* SnS2 in Ibam: r2SCAN+rVV10 V/N 29.0 Å3/atom
* Zn20Ge2Si18AsN39 in P1, No. 1: r²SCAN V/N 10.6 Å3/atom
* Ta3VNi2 in Fmm2: r²SCAN V/N 14.9 Å3/atom
* BaZn2As2 in P-3m1: r2SCAN+rVV10 V/N 23.7 Å3/atom [experiment: BaZn2As2 (Pnma): volume = 23.19 Å³/atom (diffraction)]
* ZrTiCo4 in F-43m, No. 216: r²SCAN V/N 13.2 Å3/atom
* Ni6PtGe in Fm-3m, No. 225: r²SCAN V/N 11.5 Å3/atom
* NaLiSc2Hf4S12 in C2/m: r²SCAN V/N 22.8 Å3/atom
* Ti8CN2 in C2/m, No. 12: r²SCAN V/N 13.6 Å3/atom